We ran PBE+U on Cr4Bi2O9 [Pbam] and found that its total magnetic moment per atom is 0.80 μB per atom.
As measured, Fe2MnSi (Fm-3m) has a saturation moment per atom of 0.4625 μB (2 K, spontaneous magnetization). We ran PBE on Heusler Fe2MnSi and found that its total magnetic moment per atom is 0.75 μB per atom.
We ran HSEsol on VMnNaF6 [P4_2nm] (ε_biax = -0.5% in the (001) plane) and found that its total magnetic moment per atom is 0.78 μB per atom.
We ran PBEsol on Mn2ZnSe4 [Fd-3m] (uniaxial strain ε = +1.5% along [001]) and found that its total magnetic moment per atom is 1.09 μB per atom.
We ran PBEsol+U on TaCrO4 [Cmmm] (ε_biax = -3% in the (001) plane) and found that its total magnetic moment per atom is 0.50 μB per atom.
When Ni2PtFe [Pmma] ((100) plane strained biaxially by +3%, remaining dimensions unchanged) is calculated with PBEsol, the total magnetic moment per atom is 1.20 μB per atom.
We ran rSCAN on rutile VO2 [P42/mnm] and found that its total magnetic moment per atom is 0.33 μB per atom.
We ran PW91 on Co12Hf2P7 [P-6] (FM) and found that its total magnetic moment per atom is 0.20 μB per atom.
We ran PBE on CoO [I-4m2] (applied [110]–[001] shear of +2.4%) and found that its total magnetic moment per atom is 0.00 μB per atom.
When Cu3Ni4Co3 [P3m1] ((0001) plane strained biaxially by +2%, remaining dimensions unchanged) is calculated with r2SCAN, the total magnetic moment per atom is 0.80 μB per atom.
We ran LDA on PtVTe4 [P2/m] and found that its total magnetic moment per atom is 0.25 μB per atom.
Experiment gives Fe3Se4 (C2/m) a saturation moment per atom of 0.09857 μB (experimental value quoted from Adachi 1961). We ran PBE on Fe3Se4 [C2/m] (FM) and found that its total magnetic moment per atom is 0.44 μB per atom.